{"compound": "La1 O2 S1 Ti1", "space_group": "P4/mmm", "method": "DFT-PBE", "a-axis lattice constant [angstrom]": 4.005, "length of lattice vector c [angstrom]": 4.795, "mass per unit volume [g cm⁻³]": 5.416, "mean nearest-neighbour distance [angstrom]": 2.247}
{"compound": "Dy4MnS7", "space_group": "Cm", "method": "DFT-PBE", "a-axis lattice constant [angstrom]": 12.53, "b lattice parameter [angstrom]": 3.807, "length of lattice vector c [angstrom]": 11.46, "β (conventional cell) [°]": 105.2}
{"compound": "Br2 Cs1 I1 Pb1", "space_group": "P4/mmm", "system": "uniaxial strain ε = +0.8% along [110]", "method": "DFT-PBEsol", "a-axis lattice constant [angstrom]": 5.888, "length of lattice vector c [angstrom]": 6.281, "mass per unit volume [g cm⁻³]": 4.780, "mean nearest-neighbour distance [angstrom]": 3.222, "shortest I–X distance (X in the first shell) [angstrom]": 3.141, "distance from iodine to the furthest atom in its first coordination sphere [angstrom]": 3.141}
{"compound": "Cd1 Mg1 Se4 Zn2", "space_group": "Pm", "system": "-0.8% equibiaxial strain in (001)", "method": "DFT-PBE", "a-axis lattice constant [angstrom]": 6.823, "b lattice parameter [angstrom]": 4.143, "length of lattice vector c [angstrom]": 7.276, "mass per unit volume [g cm⁻³]": 4.710, "mean nearest-neighbour distance [angstrom]": 2.516, "shortest Zn–X distance (X in the first shell) [angstrom]": 2.469}
{"compound": "Ge1 Si1", "space_group": "P3m1", "method": "DFT-PBEsol", "a-axis lattice constant [angstrom]": 3.930, "length of lattice vector c [angstrom]": 9.624, "mass per unit volume [g cm⁻³]": 3.897, "mean nearest-neighbour distance [angstrom]": 2.390}
{"compound": "Ge3 Sn1", "space_group": "R3m", "system": "-1% equibiaxial strain in (0001)", "method": "DFT-PBEsol", "a-axis lattice constant [angstrom]": 4.129, "length of lattice vector c [angstrom]": 20.58, "mass per unit volume [g cm⁻³]": 5.519, "mean nearest-neighbour distance [angstrom]": 2.497, "shortest Ge–X distance (X in the first shell) [angstrom]": 2.451, "distance from germanium to the furthest atom in its first coordination sphere [angstrom]": 2.645}
{"compound": "zinc germanium dinitride", "space_group": "R3m", "system": "+0.8% equibiaxial strain in (0001)", "method": "DFT (LDA)", "a-axis lattice constant [angstrom]": 3.182, "length of lattice vector c [angstrom]": 15.53, "mass per unit volume [g cm⁻³]": 6.071, "mean nearest-neighbour distance [angstrom]": 1.865, "shortest Ge–X distance (X in the first shell) [angstrom]": 1.773, "distance from germanium to the furthest atom in its first coordination sphere [angstrom]": 1.965}
{"compound": "Al2 Ge1 O7 Si1", "space_group": "Cm", "method": "DFT-PBE", "a-axis lattice constant [angstrom]": 6.431, "b lattice parameter [angstrom]": 7.890, "length of lattice vector c [angstrom]": 4.969, "mass per unit volume [g cm⁻³]": 3.734, "mean nearest-neighbour distance [angstrom]": 1.714, "β (conventional cell) [°]": 109.8}
{"compound": "magnesium metagermanate", "space_group": "C2/m", "system": "+1% equibiaxial strain in (001)", "experimental value": "unstrained MgGeO3 (ilmenite, R-3): density = 4.97 g/cm³", "method": "DFT-PBEsol", "a-axis lattice constant [angstrom]": 12.75, "b lattice parameter [angstrom]": 3.067, "length of lattice vector c [angstrom]": 5.770, "mass per unit volume [g cm⁻³]": 4.356, "mean nearest-neighbour distance [angstrom]": 1.808, "shortest Mg–X distance (X in the first shell) [angstrom]": 2.016}
{"compound": "HfNbV2O8", "space_group": "C2/m", "system": "spins ferromagnetic", "method": "DFT-PBE", "a-axis lattice constant [angstrom]": 9.385, "b lattice parameter [angstrom]": 6.153, "length of lattice vector c [angstrom]": 4.695, "mass per unit volume [g cm⁻³]": 6.141, "mean nearest-neighbour distance [angstrom]": 1.990, "β (conventional cell) [°]": 90.33}
{"compound": "BST 50/50", "space_group": "Fm-3m", "method": "DFT (r2SCAN)", "a-axis lattice constant [angstrom]": 7.915, "mass per unit volume [g cm⁻³]": 5.582, "mean nearest-neighbour distance [angstrom]": 2.143, "shortest O–X distance (X in the first shell) [angstrom]": 1.979, "distance from oxygen to the furthest atom in its first coordination sphere [angstrom]": 1.979}
{"compound": "Nb1 Si6 W2", "space_group": "Fmmm", "system": "uniaxial strain ε = -1% along [001]", "method": "DFT-PBEsol", "a-axis lattice constant [angstrom]": 4.558, "b lattice parameter [angstrom]": 7.942, "length of lattice vector c [angstrom]": 13.53, "mass per unit volume [g cm⁻³]": 8.530, "mean nearest-neighbour distance [angstrom]": 2.605, "shortest W–X distance (X in the first shell) [angstrom]": 2.597}
{"compound": "Ti2TaNbSi2Ge2", "space_group": "Pmm2", "system": "+1% biaxial strain in the (010) plane", "method": "DFT-PBE", "a-axis lattice constant [angstrom]": 3.656, "b lattice parameter [angstrom]": 4.616, "length of lattice vector c [angstrom]": 7.652, "mass per unit volume [g cm⁻³]": 7.343, "mean nearest-neighbour distance [angstrom]": 2.606, "shortest Ti–X distance (X in the first shell) [angstrom]": 2.565}
{"compound": "Ag1 Cl2 Cu1", "space_group": "P3m1", "system": "+1.2% equibiaxial strain in (0001)", "method": "DFT-PBE", "a-axis lattice constant [angstrom]": 3.985, "length of lattice vector c [angstrom]": 6.832, "mass per unit volume [g cm⁻³]": 4.282, "mean nearest-neighbour distance [angstrom]": 2.404, "shortest Cl–X distance (X in the first shell) [angstrom]": 2.324, "distance from chlorine to the furthest atom in its first coordination sphere [angstrom]": 2.564}
{"compound": "Fe2 Ni3 Pt3", "space_group": "Pmm2", "method": "DFT-PBEsol", "a-axis lattice constant [angstrom]": 3.642, "b lattice parameter [angstrom]": 5.289, "length of lattice vector c [angstrom]": 5.240, "mass per unit volume [g cm⁻³]": 14.36, "mean nearest-neighbour distance [angstrom]": 2.497, "shortest Pt–X distance (X in the first shell) [angstrom]": 2.464}
{"compound": "tetragonal barium dioxide", "experimental value": "a = 5.384 Å (CaC2 type, larger face-centred tetragonal cell), density = 5.43 g/cm³ (tetragonal)", "method": "DFT-PBEsol", "a-axis lattice constant [angstrom]": 3.773, "length of lattice vector c [angstrom]": 6.752, "mass per unit volume [g cm⁻³]": 5.849, "mean nearest-neighbour distance [angstrom]": 1.864}
{"compound": "SnMgO2", "space_group": "Imma", "system": "+2% biaxial strain in the (001) plane", "method": "rev-vdW-DF2", "a-axis lattice constant [angstrom]": 5.631, "b lattice parameter [angstrom]": 5.686, "length of lattice vector c [angstrom]": 8.579, "mass per unit volume [g cm⁻³]": 4.232, "mean nearest-neighbour distance [angstrom]": 2.081, "shortest O–X distance (X in the first shell) [angstrom]": 2.024}
{"compound": "titanium(IV) oxide", "space_group": "P6222", "experimental value": "TiO2 (rutile, P42/mnm): density = 4.1 g/cm³ (powder)", "method": "DFT-PBE", "a-axis lattice constant [angstrom]": 5.756, "length of lattice vector c [angstrom]": 6.324, "mass per unit volume [g cm⁻³]": 2.192, "mean nearest-neighbour distance [angstrom]": 1.822}
{"compound": "Al2 Ba3 Si2", "space_group": "Immm", "experimental value": "a = 4.204, b = 5.081, c = 19.57 Å (diffraction, on the paper's own axes)", "method": "DFT (r2SCAN)", "a-axis lattice constant [angstrom]": 4.309, "b lattice parameter [angstrom]": 5.141, "length of lattice vector c [angstrom]": 19.95, "mass per unit volume [g cm⁻³]": 3.923, "mean nearest-neighbour distance [angstrom]": 2.971, "shortest Ba–X distance (X in the first shell) [angstrom]": 3.507}
{"compound": "Cd2TiSnO6", "space_group": "R3", "system": "-1.6% biaxial strain in the (0001) plane", "method": "DFT (r2SCAN)", "a-axis lattice constant [angstrom]": 5.301, "length of lattice vector c [angstrom]": 15.22, "mass per unit volume [g cm⁻³]": 6.556, "mean nearest-neighbour distance [angstrom]": 2.017, "shortest O–X distance (X in the first shell) [angstrom]": 1.909, "distance from oxygen to the furthest atom in its first coordination sphere [angstrom]": 2.393}
{"compound": "ScAlN2", "space_group": "P4/mmm", "system": "at 3 GPa", "method": "DFT-PBE", "a-axis lattice constant [angstrom]": 3.049, "length of lattice vector c [angstrom]": 4.331, "mass per unit volume [g cm⁻³]": 4.122, "mean nearest-neighbour distance [angstrom]": 2.156, "shortest Sc–X distance (X in the first shell) [angstrom]": 2.156, "distance from scandium to the furthest atom in its first coordination sphere [angstrom]": 2.166}
{"compound": "O6 Pb2 Sn1 Zr1", "space_group": "Pmm2", "system": "uniaxial strain ε = +0.75% along [100]", "method": "DFT (r2SCAN)", "a-axis lattice constant [angstrom]": 4.168, "b lattice parameter [angstrom]": 5.809, "length of lattice vector c [angstrom]": 5.903, "mass per unit volume [g cm⁻³]": 8.369, "mean nearest-neighbour distance [angstrom]": 2.112, "shortest Zr–X distance (X in the first shell) [angstrom]": 2.034}
{"compound": "La1 Pd2", "space_group": "P6/mmm", "system": "-1% equibiaxial strain in (0001)", "method": "DFT-PBEsol", "a-axis lattice constant [angstrom]": 4.439, "length of lattice vector c [angstrom]": 3.801, "mass per unit volume [g cm⁻³]": 9.008, "mean nearest-neighbour distance [angstrom]": 2.772, "shortest La–X distance (X in the first shell) [angstrom]": 3.190, "distance from lanthanum to the furthest atom in its first coordination sphere [angstrom]": 3.190}
{"compound": "Cd2 S3 Se1 Zn2", "space_group": "P3m1", "method": "DFT-PBEsol", "a-axis lattice constant [angstrom]": 3.995, "length of lattice vector c [angstrom]": 13.18, "mass per unit volume [g cm⁻³]": 4.839, "mean nearest-neighbour distance [angstrom]": 2.420, "shortest Zn–X distance (X in the first shell) [angstrom]": 2.308, "distance from zinc to the furthest atom in its first coordination sphere [angstrom]": 2.447}